Formula  Space group  System  Method  Remark  Atomic volume [A^3/atom]  experiment
Ti₂Nb₇  C2/m  at 2 GPa  MACE-MPA-0 (machine-learned potential)  -  17.8  -
SrPt₂O₆  P3̄1m  -  PBEsol  -  14.0  -
C₇H₅N₃O₆  P1̄  -  rVV10  doubtful: the cell isn't fully relaxed  10.1  volume = 10.99 Å³/atom (293 K, diffraction)
Co₄Rh  I4/m  -  optPBE-vdW  -  11.8  -
Ir₇RhNi₂  P3m1  +3% uniaxial strain along [0001]  r2SCAN  -  13.7  -
Sc₂Al₃SiGe  P1̄  +3% biaxial strain in the (001) plane  PET-OMat-S (machine-learned potential)  -  18.3  -
Ga2In2P3As  Cc  -  PBEsol  -  23.3  -
Sc₄NiIn₃  P4/mmm  spins ferromagnetic  PBEsol  -  19.9  -
NbGaF₃  Pm3̄m  -  PBEsol  -  14.8  -
InAlPAs  Cm  -  MACE-MPA-0 (machine-learned potential)  -  24.8  -
beta-Sn  I41/amd  -  PBEsol  -  26.9  volume = 27.05 Å³/atom (diffraction)
Sr₂CaMgCl₈  Cmmm  -  r2SCAN  -  29.1  -